Computed values

We ran the RPA on the volume (on r2SCAN's orbitals) on MgO [Fm-3m] and found that its V0 (RPA) is 9.26 A^3/atom. As measured, MgO (Fm-3m) has a volume of 9.35 Å³/atom (300 K, diffraction).
When NaK2Cl3 [P-3m1] is calculated with the RPA on the volume (on PBEsol's orbitals), the V0 (RPA) is 27.87 A^3/atom.
We ran the RPA on the volume (on r2SCAN's orbitals) on La2Ir5B4 [Fmmm] and found that its V0 (RPA) is 14.48 A^3/atom.
When FeB-type LaSi is calculated with the RPA on the volume (on r2SCAN's orbitals), the V0 (RPA) is 25.41 A^3/atom. Experimentally, it has a volume of 25.16 Å³/atom (diffraction).
We ran the RPA on the volume (on r2SCAN's orbitals) on YLiS2 [R-3m] and found that its V0 (RPA) is 19.98 A^3/atom.
When Sn3Rh2Li3 [Pn-3m] is calculated with the RPA on the volume (on r2SCAN's orbitals), the V0 (RPA) is 16.02 A^3/atom.
When In2AgTe3I [P1] is calculated with the RPA on the volume (on r2SCAN's orbitals), the V0 (RPA) is 35.37 A^3/atom.
When CeNa6O5 [I4mm] is calculated with the RPA on the volume (on PBEsol's orbitals), the V0 (RPA) is 14.60 A^3/atom.
When NiTh2Si2 [C2/m] is calculated with the RPA on the volume (on r2SCAN's orbitals), the V0 (RPA) is 20.97 A^3/atom.
We ran the RPA on the volume (on r2SCAN's orbitals) on Ba2SiTe4 [P2_1/m] and found that its V0 (RPA) is 37.07 A^3/atom.
When Ag2BaGeTe4 [I222] is calculated with the RPA on the volume (on r2SCAN's orbitals), the V0 (RPA) is 32.18 A^3/atom.
When ordered K0.8Na0.2Cl [R-3m] is calculated with the RPA on the volume (on PBEsol's orbitals), the V0 (RPA) is 28.94 A^3/atom.